First-principles data

r2SCANh gives triclinic Mg$_2$Cd$_4$Se$_5$S (space group P1) a theoretical bandgap energy of 2.28 eV.
TPSS predicts that tetragonal titanium nickel antimonide (TiNi$_6$Sb) (space group P4/mmm) has a density of electronic states g(E) within roughly 0.2 eV on either side of the Fermi level of 0.522 states/eV per atom.
AM05 gives hexagonal ruthenium monoboride (space group P$\bar{6}$m2) (uniaxial strain ∥ [11$\bar{2}$0]: +1.6%, transverse dimensions constant) a density of electronic states g(E) within roughly 0.2 eV on either side of the Fermi level of 0.301 states/eV per atom and an average Fermi velocity of 6.227 10⁵ m/s.
PET-OMAD-S (machine-learned potential) gives tetragonal Rb$_2$PbBr$_2$I$_2$ (space group I4/mmm) a volume per atom of 44.6 Å^3/atom.
DFT-PBEsol predicts that monoclinic intermetallic WCoRu$_3$ (space group Cm) (uniaxial strain ∥ [001]: +1%, transverse dimensions constant) has a density of electronic states g(E) within roughly 0.2 eV on either side of the Fermi level of 0.997 states/eV per atom, a strain energy per atom of 1.895 meV/atom and a uniaxial stress (+ tensile, − compressive) of 4.858 GPa.
PET-OMat-S (machine-learned potential) predicts that Sn3SiC (space group Ima2) (at 2 GPa) has a volume per atom of 20.5 Å^3/atom.
r2SCAN+D4 gives triclinic C$_5$H$_{10}$N$_{10}$S$_2$ (space group P$\bar{1}$) (remark: doubtful: it includes the strain energy of another functional's geometry) a formation energy per atom of 0.17 eV/atom.
DFT (LDA) gives HfS3 (space group P21/m) (+1.5% uniaxial strain along [100]) (remark: doubtful) a hole effective mass (harmonic mean over directions) of 0.762 m_0.
DFT-r2SCAN predicts that BaAgCuSb2 (space group P4/nmm) has a volume per atom of 25.2 Å^3/atom.
TASK gives a sheet of GeSb2Se4 (remark: doubtful) an ionization energy of 4.72 eV.
optPBE-vdW predicts that rhombohedral intermetallic Ni$_2$AuSn$_4$ (space group R$\bar{3}$m) has a volume per atom of 20.8 Å^3/atom.
EAM (force field) predicts that L11 PtCu has an elastic constant C$_{44}$ of 44.91 GPa, a Hill-averaged Poisson ratio of 0.379, an aggregate compressional wave velocity V$_P$ of 3.912 km s⁻¹, a polycrystalline transverse sound velocity of 1.724 km s⁻¹ and an elastic Debye temperature θ$_D$ of 247.6 K. Measurements on it find a Debye temperature of 314 K (from the low-temperature heat capacity, on a sample with 50.44 at.% Pt).
DFT-HSE06 predicts that monoclinic Ba$_2$BiTaO$_6$ (+3% (010) biaxial strain) (remark: doubtful: two programs disagree under PBEsol) has a strain energy per atom of 19.59 meV/atom.
DFT-r2SCAN predicts that monoclinic intermetallic Sc$_3$Ru$_2$Zn$_4$ (space group C2/m) has a mass per unit volume of 6.666 g/cm3, a mean nearest-neighbor separation of 2.587 Å, a cell parameter a of 9.711 Å, a b-axis lattice constant of 4.090 Å, a unit-cell parameter c of 8.626 Å and a cell angle beta (conventional cell) of 119.5 degrees.
DFT-r2SCAN predicts that tetragonal manganese cobalt germanide (MnCo$_4$Ge$_6$) (space group I$\bar{4}$2m) has a bulk elastic modulus of 146 GPa.
DFT-r2SCAN gives rhombohedral RbCN (space group R3m) a formation energy per atom of -0.41 eV/atom. Experimentally, RbCN (Fm-3m) has a formation enthalpy of -117 kJ/mol (298.15 K).